Simulation summary

When monoclinic AgRuF7 in P21/c, No. 14 is calculated with r2SCAN shifted to the HSE06 gap, the calculated absorption edge offset above Eg is 0.00 eV, the threshold energy for direct absorption of 10 per micrometer is 2.68 eV, the α at 589 nm (direct transitions only) is 0.00 per μm and the limiting efficiency of a 0.5-micrometre-thick solar cell based on the direct absorption spectrum is 9.2 %.
We ran r2SCAN+rVV10 on trigonal calcium antimonide in P-3m1, No. 164 and found that its electron effective mass m* is 0.66 m_e.
When cubic La6Mg23Bi in Fm-3m, No. 225 is calculated with DFT (r2SCAN), the absorption cross section per unit volume of a small sphere in water from 400 to 700 nm is 19 μm²/μm³ and the absorption cross section per unit volume of a small sphere in water from 700 to 1350 nm is 4.3 μm²/μm³.
When CuMnS2 in P-4m2 is calculated with r2SCAN with spin–orbit coupling, the spin magnetization is 0.62 T.
When KRhP4O12 in C2/m is calculated with DFT (r2SCAN), the hole mass 2° off the a-axis is 3.5 m_e.
We ran DFT (r2SCAN) on orthorhombic gallium niobate in Pnc2, No. 30 and found that its mean Bader effective charge QB of Ga is 2.05 e, its mean Bader effective charge QB of Nb is 2.88 e and its mean Bader effective charge QB of O is -1.23 e.
We ran DFT (r2SCAN) on tetragonal Ti4AlGe7 in I-4m2, No. 119 and found that its interband ε2 at 0.5 eV is 34, its interband ε2 at 0.75 eV is 41, its interband ε2 at 1 eV is 39, its interband ε2 at 1.25 eV is 32, its interband ε2 at 1.5 eV is 28 and its interband ε2 at 2 eV is 28.
When V4AlSiC2 in P-6m2 is calculated with DFT (r2SCAN), the principal EFG component Vzz at the Al site is -3.44 ×10²¹ V/m², the asymmetry parameter of the electric field gradient at Al is 0.00, the abs(CQ) for Al is 12.2 MHz, the highest zero-field quadrupole resonance frequency of the Al nuclei is 3.66 MHz, the principal EFG component Vzz at the Si site is -7.10 ×10²¹ V/m² and the asymmetry parameter of the electric field gradient at Si is 0.00.
We ran DFT (r2SCAN) on Cs2TiW3O12 in R-3m and found that its in-plane (ab) electron effective mass is 0.94 m_e and its effective mass of electrons along the crystallographic c axis is 6.9 m_e.
We ran DFT (r2SCAN) on henmilite (Ca2Cu[B(OH)4]2(OH)4) and found that its net magnetization is 0.0 μB per atom.
We ran DFT (r2SCAN) on orthorhombic Y3Ir2Sn3 in Cmcm, No. 63 and found that its first-neighbor distance r(Ir–Sn) is 2.64 Å and its first-neighbor distance r(Y–Ir) is 2.99 Å.
We ran r2SCAN+rVV10 on tetragonal Ag3Te2 in P-421m, No. 113 and found that its ΔHf is 0.0 eV per atom.
We ran r2SCAN shifted to the HSE06 gap on monoclinic Ba2NdAlO5 in P21, No. 4 and found that its RI (long-wavelength limit) is 1.89, its high-frequency dielectric constant is 3.56, its index of refraction at 589 nm is 1.92, its double refraction at long wavelengths is 0.045, its Δn at 589 nm is 0.048 and its Abbe value is 39.
When tetragonal Pd9In2Te in P4/mmm, No. 123 is calculated with DFT (r2SCAN), the density of electronic states at εF is 0.48 per eV per atom.
We ran r2SCAN+rVV10 on orthorhombic MgHg2S3 in Imm2, No. 44 and found that its second-order elastic constant C11 is 88.6 GPa, its second-order elastic constant C12 is 41.3 GPa, its second-order elastic constant C13 is 56.4 GPa, its second-order elastic constant C22 is 87.0 GPa, its second-order elastic constant C23 is 54.8 GPa and its second-order elastic constant C33 is 70.6 GPa.
We ran hybrid DFT (HSE06) on tetragonal HfSiS in P4/nmm, No. 129 and found that its calculated band gap including spin-orbit coupling is 0.00 eV. In the lab, HfSiS (P4/nmm) shows a band gap of 0 eV (PbFCl-type tetragonal, metallic, no gap).
When Mn2NiIr in I-4m2 is calculated with DFT (r2SCAN), the Mn 3d projected DOS at the Fermi level (states/eV per Mn atom) is 0.27, the Ni 3d projected DOS at the Fermi level (states/eV per Ni atom) is 0.72 and the Ir 5d projected DOS at the Fermi level (states/eV per Ir atom) is 0.49.
We ran DFT (r2SCAN) on orthorhombic Sc5HfAu6 in Immm, No. 71 and found that its CIELAB lightness L* is 66, its CIELAB a* is 11, its b* value is 7 and its CIE 1976 a,b chroma is 13.
When tetragonal Sr4Sb2N in I4/mmm, No. 139 is calculated with r2SCAN+rVV10, the N atomic magnetic moment μ(N) is 0.34 μ_B.
We ran r2SCAN+U on Rb2CoPdO4 in Amm2 and found that its electron DOS mass mde is 19 m_e, its conduction band effective density of states Nc at room temperature is 2.1e+21 cm⁻³, its spacing of the two lowest conduction bands in the spin channel of the CBM is 0.04 eV, its hole effective mass mp* is 6.6 m_e, its DOS effective mass m*_DOS (holes) is 18 m_e and its effective DOS Nv (T = 300 K) is 2e+21 cm⁻³.
We ran r2SCAN+rVV10 on monoclinic Cs2HgF in C2/m, No. 12 and found that its interband ε2 at 3 eV is 0.95 and its interband ε2 at 5 eV is 1.5.
When rhombohedral Sc3PdZn8 in R3m, No. 160 is calculated with DFT (r2SCAN), the mean Bader effective charge QB of Sc is 1.48 e, the mean Bader effective charge QB of Pd is -0.76 e and the mean Bader effective charge QB of Zn is -0.46 e.
We ran DFT (r2SCAN) on tetragonal La5Mg4Ga4 in I4/m, No. 87 and found that its first-neighbor distance r(Mg–Ga) is 2.81 Å and its first-neighbor distance r(La–Ga) is 3.24 Å.
When hexagonal RaCuAs in P63/mmc, No. 194 is calculated with r2SCAN+rVV10, the volume is 26 Å^3/atom.